DFT results

| Compound | Space group | System | Functional | Remark | Result | experiment |
|---|---|---|---|---|---|---|
| C6H22Br4N2Sn | P-1 | - | HSE06+D3(BJ) | - | calculated energy gap 5.1 eV | - |
| Li6Cu2In | Immm | - | BLYP | doubtful: it includes the strain energy of another functional's geometry | E_form -0.2 eV atom⁻¹ | - |
| RhSi2 | Fm-3m | - | PET-MAD-S 1.6 (machine-learned potential) | - | lowest zone-centre optic mode frequency (negative when imaginary) 264.6 cm-1 | - |
| C5H8F4N2O | C2/c | pressurized to 1.5 GPa | PET-OMat-S+D3(BJ) (machine-learned potential) | - | lowest zone-centre optic mode frequency (negative when imaginary) 50.48 cm-1 | - |
| YC | P63/mmc | - | SevenNet-l3i5 (machine-learned potential) | - | E − E(Cmcm) 315.4 meV atom⁻¹ | - |
| ZrPd2In | P4/mmm | - | vdW-DF-cx | - | average volume per atom 18 Å^3/atom | - |
| tetragonal WO3 | P4/ncc | +1.5% [001] uniaxial strain | r2SCAN | - | E_onset (α = 10 μm⁻¹) 2.298 eV; real refractive index (589 nm) 2.969; 589 nm extinction coefficient 0.147; real refractive index (193 nm) 1.289; 193 nm extinction coefficient 1.096 | unstrained WO3 (P21/c): refractive index 2.3 |
| PbLaFeSnO6 | Pc | - | PET-OMat-S (machine-learned potential) | not the ground state | bulk modulus B 148 GPa | - |
| In5AlP5Sb | P3m1 | +1% [1-100] uniaxial strain | r2SCAN | - | E(ε) − E(0) 0.513 meV atom⁻¹; σ (uniaxial, tension positive) 0.772 GPa | - |
| CaIn2Pb | P4/mmm | - | LAK | - | average volume per atom 29 Å^3/atom | - |
| AuAs3O8 | C2/m | - | MGGAC | doubtful | hole effective mass (harmonic mean over directions) 4.359 m0 | - |
| TaAlF5 | Immm | - | PBEsol | doubtful: a missing or small moment may come from starting with too little spin, or none | density of states within about 0.2 eV of the Fermi energy 1.379 states/eV per atom | - |
| C4H10Cl2N10Zn | C2/c | at 12 GPa | r²SCAN+rVV10 | - | cell parameter a 11.61 angstrom; lattice constant b 8.571 angstrom; cell length c 9.963 angstrom; D_calc 2.566 g/cm³; average nearest-neighbour interatomic distance 1.237 angstrom; minimum distance from Zn to its nearest neighbors 1.942 angstrom | C4H10Cl2N10Zn (C2/c): a = 13.358, b = 9.694, c = 10.999 Å (single crystal, 120 K, single-crystal X-ray diffraction, on the paper's own axes) |
| NaAlTe2 | P-3m1 | - | r2SCAN | - | E_form -0.8 eV atom⁻¹ | - |
| Sc4AgNi2Hg | R-3m | - | HSE06 | - | calculated energy gap 0.0 eV | - |
| MgAg5Al4 | P4/mmm | - | LDA | doubtful: it relaxed to a cell whose proportions differ from the given one's by over 8% | E_form -0.1 eV atom⁻¹ | - |
| Mn2Co3Pt4Ni3 | P2/m | (001) in-plane biaxial strain of +1.5% | PBEsol | - | average volume per atom 13 Å^3/atom | - |
| YTiF6 | Fm-3m | - | PBEsol | - | average volume per atom 18 Å^3/atom | - |
| InAl2N2As | P3m1 | - | PET-OMAD-S (machine-learned potential) | without LO-TO splitting | ω_max(Γ) 748 cm-1 | - |
| LaCsSeTe | R3m | - | HSE06 | - | elastic constant C33 49.60 GPa; elastic constant C44 16.59 GPa; Poisson's ratio (Hill) 0.261; speed of sound (longitudinal, polycrystalline) 3.187 km s⁻¹; polycrystalline transverse sound velocity 1.813 km s⁻¹; Debye temperature from elastic wave velocities 175.7 K | - |
| HfZrTiO6 | I4mm | - | r2SCAN | - | cell parameter a 3.524 angstrom; cell length c 14.96 angstrom; D_calc 7.397 g/cm³; average nearest-neighbour interatomic distance 2.147 angstrom | - |
| Mn5Ga2Al | I4/mmm | - | PBEsol | not the ground state | density of states within about 0.2 eV of the Fermi energy 0.769 states/eV per atom; spin polarisation of the electronic states near the Fermi level -14.31 %; largest single-site spin moment (m_max) 2.135 μ_B; magnetocrystalline anisotropy per atom (positive favours an easy axis over an easy plane) 0.170 meV atom⁻¹; uniaxial magnetocrystalline anisotropy constant K_u (positive for easy axis) 2.231 MJ/m³; M_orb for the most magnetic atomic species 0.029 μ_B | - |
| IrCo2Pt2 | P4/n | - | PBEsol | - | density of states within about 0.4 eV of the Fermi energy 1.282 states/eV per atom; spin polarisation of the electronic states near the Fermi level -13.84 %; largest single-site spin moment (m_max) 1.620 μ_B | - |
| ScAlN2 | Cm | - | r2SCAN | - | E_form -1.7 eV atom⁻¹ | - |